First-principles data

When AlMg2Ni (No. 194) (+0.75% uniaxial strain along [1-100]) is calculated with PET-OMat-S (machine-learned potential), the E_strain is 0.297 meV per atom and the uniaxial tensile stress (negative in compression) is 0.736 GPa.

When GeHfO3 (Pm-3m) (at 9 GPa) is calculated with PBEsol, the average electron effective mass is 0.27 m₀.

When C3P2Ti5 (No. 166) is calculated with HSE06, the theoretical band gap Eg is 0.0 eV.

When C9H5N (No. 2) (+1.5% biaxial strain in the (001) plane, other dimensions held) is calculated with LC-ωPBE, the theoretical minimum vertical band gap is 9.200 eV.

When BeMg3S2Se2 (No. 160) is calculated with r2SCAN (remark: without LO-TO splitting), the maximum zone-center phonon frequency (no LO-TO splitting) is 582 cm⁻¹.

We ran PBEsol on Ni2Cu (P2/m) and found that its average volume per atom is 11 Å^3/atom.

We ran SevenNet-l3i5 (machine-learned potential) on As2Nb3 (No. 83) and found that its ΔHf is -0.6 eV per atom.

We ran PBEsol on Au2In3P2Sb3 (No. 12) and found that its a-axis lattice constant is 13.89 angstrom, its unit-cell edge length b is 3.877 angstrom, its c-axis length is 9.844 angstrom, its mass density is 8.527 g/cc, its average nearest-neighbour interatomic distance is 2.687 angstrom and its β (conventional cell) is 121.1 deg.

We ran PBEsol on calcium orthotellurate (No. 148) and found that its static k value is 14.

We ran LDA on BaMn2PSb (No. 107) (spins ferromagnetic) (remark: doubtful: it includes the strain energy of another functional's geometry) and found that its ΔHf is -0.5 eV per atom.

We ran r2SCAN+D3(BJ) on S4Se2Sn2Zr (No. 12) and found that its mean Zr-site bond distance (CN = 6) is 2.655 angstrom.

When FeGa3La4O12 (No. 2) is calculated with B1WC, the net spin moment is 0.2 μB/atom.

We ran LDA on C6Cl2N2S4 (No. 14) (-1.2% biaxial strain in the (001) plane) and found that its theoretical band gap Eg is 0.9 eV.

When O12Se3W (No. 5) (+1% uniaxial strain along [001]) is calculated with PBEsol, the average volume per atom is 10 Å^3/atom.

We ran HSE06 on strontium orthostannate (No. 14) and found that its theoretical band gap Eg is 4.1 eV. In experiments on Sr2SnO4 (Cmce), the optical gap is 4.6 eV (roughly, at an unstated temperature, by optical absorption).

We ran HSE06+D3(BJ) on C2H6Zn (P21/c) (at 1 GPa) and found that its theoretical band gap Eg is 5.5 eV.

We ran rVV10 on C4Cl3CoO4Si (R3) (+1.5% uniaxial strain along [11-20]) and found that its average volume per atom is 19 Å^3/atom.

When Nb3Si2Sn2V (No. 187) is calculated with PET-OMat-S (machine-learned potential), the VRH shear modulus G is 69.81 GPa, the VRH Young's modulus is 177.3 GPa, the elastic stiffness constant C11 is 187.7 GPa, the elastic stiffness constant C12 is 87.65 GPa, the elastic stiffness constant C13 is 104.3 GPa and the elastic stiffness constant C33 is 188.9 GPa.

We ran HISS+SOC on ordered Ga0.25Al0.75P0.75As0.25 (No. 160) (on the lattice of GaAl3P3Sb) and found that its theoretical band gap Eg is 2.3 eV.

We ran Stillinger-Weber (force field) on ordered Cd0.75Zn0.25S0.5Te0.5 (No. 160) (-1% biaxial strain in the (0001) plane) and found that its E_strain is 1.811 meV per atom and its mean biaxial stress (tension positive) is -1.061 GPa.

We ran vdW-DF-cx on K2NiF4-type calcium orthogermanate (+1.5% uniaxial strain along [110]) and found that its E_strain is 1.688 meV per atom and its uniaxial tensile stress (negative in compression) is 3.031 GPa.

When lithium disulfide (No. 139) is calculated with HSE06, the harmonic average of the effective mass of holes over crystal directions is 0.772 m₀.

When AgMg4Pd2Rh (No. 166) (-1.5% biaxial strain in the (11-20) plane) is calculated with PBEsol+DMFT, the max. long-lived d moment (PM state) is 0.044 μB, the largest equal-time local magnetic moment of any d shell is 0.868 μB and the mass enhancement factor is 1.018.

When Ru4Ta5W (No. 123) is calculated with PBEsol (remark: without LO-TO splitting), the maximum zone-center phonon frequency (no LO-TO splitting) is 200 cm⁻¹.

We ran PBEsol on Mn3S4Sc (No. 166) and found that its net spin moment is 0.0 μB/atom.

When O5PdS2 (No. 15) is calculated with evGW0@r2SCAN, the theoretical minimum vertical band gap is 3.229 eV.

We ran rVV10 on C5H5Br5 (P21/c) (at 2 GPa) (remark: without LO-TO splitting) and found that its maximum zone-center phonon frequency (no LO-TO splitting) is 3075 cm⁻¹.

When Pd8Ta (No. 139) is calculated with mBEEF, the theoretical band gap Eg is 0.0 eV.

We ran optB88-vdW on Br2Cl4CsIrRb (No. 119) (+3.6% biaxial strain in the (001) plane) (remark: doubtful: the smearing may have much effect on the result) and found that its DOS near EF (about ±0.2 eV) is 1.140 states/eV per atom and its highest spin moment of any atom is 0.000 μB.

When Co6Ge6V (No. 191) is calculated with PET-OMat-S (machine-learned potential), the VRH shear modulus G is 94.01 GPa, the VRH Young's modulus is 238.2 GPa, the elastic stiffness constant C11 is 275.2 GPa, the elastic stiffness constant C12 is 100.1 GPa, the elastic stiffness constant C13 is 100.5 GPa and the elastic stiffness constant C33 is 399.8 GPa.

We ran SevenNet-l3i5 (machine-learned potential) on Cr2Ti3 (No. 139) and found that its lowest optical-branch frequency at the BZ center (negative for an imaginary mode) is 61.84 cm⁻¹.

When Pb3ZnTe4 (P-43m) is calculated with PET-OMat-S (machine-learned potential) (remark: without LO-TO splitting), the maximum zone-center phonon frequency (no LO-TO splitting) is 123 cm⁻¹.